First-principles data

Q: What does r²SCAN, harmonic give for ZrGa3 in Pm-3m?
A: The lowest optical phonon at Γ (negative if imaginary) by r2SCAN is 114 cm⁻¹, the highest phonon at Γ without the LO shift by r2SCAN is 227 cm⁻¹, the lowest phonon among the waves that double the cell (negative if imaginary) by r2SCAN is 65 cm⁻¹, the most imaginary phonon (negative, or 0 if there is none) by r2SCAN is 0 cm⁻¹, the top of the phonon spectrum by r2SCAN is 232 cm⁻¹ and the mean phonon frequency by r2SCAN is 141 cm⁻¹.

Q: What does HSE06+D3 give for CdIn2SnN4 in I-42m?
A: The net magnetic moment is 0.00 μB per atom.

Q: What does r2SCAN meta-GGA give for the (1 1 0) face of In2Cr3O12 in P213 (no spin) (remark: perhaps lowered by a distortion)?
A: The surface energy is 0.58 J/m².

Q: What does r²SCAN, of the electrons alone, at long wavelengths give for Rb2Si4O9 in P63/m?
A: The refractive index is 1.640 and the birefringence is 0.013.

Task: estimate the HSE06 hybrid DFT result for Ca3Cu12NiO16 in Fmm2.
Answer: largest atomic moment 0.68 μB, magnetisation 0.00 T and lead of parallel spins over the best other order -43 meV per magnetic atom

Q: What does r²SCAN+rVV10 give for the (0 0 1) face of LiZn2InSeS3 in P2/m?
A: The semilocal ionisation energy is 6.68 eV and the semilocal electron affinity is 4.69 eV.

Q: What does r²SCAN0 give for Na2Ca3(BN2)2(CN2) in P42/nnm?
A: The net magnetic moment is 0.00 μB per atom.

Task: estimate the r²SCANh result for Nb7ReB8O32 in I-42m.
Answer: formation energy -2.69 eV per atom

Task: estimate the learned potential, on a structure that it relaxed and DFT didn't result for the (210) surface of TaIrSi in Pnma.
Answer: adsorption energy of H by a learned potential, on a structure that it relaxed and DFT didn't -0.67 eV

Task: estimate the r2SCAN meta-GGA result for tantala in Cm.
Answer: volume 13.1 Å³ per atom
Measurements on Ta2O5 (Pmmm) find a volume of 12.73 Å³/atom (diffraction).

Task: estimate the r2SCAN meta-GGA result for Sr2ScV2O9 in P21/m.
Answer: shear modulus 36 GPa and Young's modulus 92 GPa

Task: estimate the HSE06 hybrid DFT result for KLiDy2Mo4O16 in C2/c (remark: 4f levels left out).
Answer: computed least direct gap 4.66 eV

Q: What does r2SCAN meta-GGA give for YHf2WRe5 in C2221?
A: The formation energy is -0.31 eV per atom.

Task: estimate the r2SCAN meta-GGA result for 33R-SiC in R3m.
Answer: mean electron effective mass 0.54 electron masses
Experiment gives SiC (α, wurtzite, P63mc) an electron mass of 0.6 m_e.

Q: What does a learned potential, on a structure that the potential relaxed and DFT didn't give for Sc2AlN in Cmcm?
A: The volume by a learned potential, on a structure that it relaxed and DFT didn't is 15.42 Å³ per atom, the formation energy by a learned potential, on a structure that it relaxed and DFT didn't is -1.218 eV per atom and the energy above rivals by a learned potential, on a structure that it relaxed and DFT didn't is 89 meV per atom.

Q: What does the study of doping limits (r²SCAN+rVV10, against HSE06's band edges) give for Cu2ZnGeTe4 in I-4?
A: The n-type doping limit below the conduction-band bottom is 0.27 eV and the p-type doping limit above the valence-band top is -0.14 eV.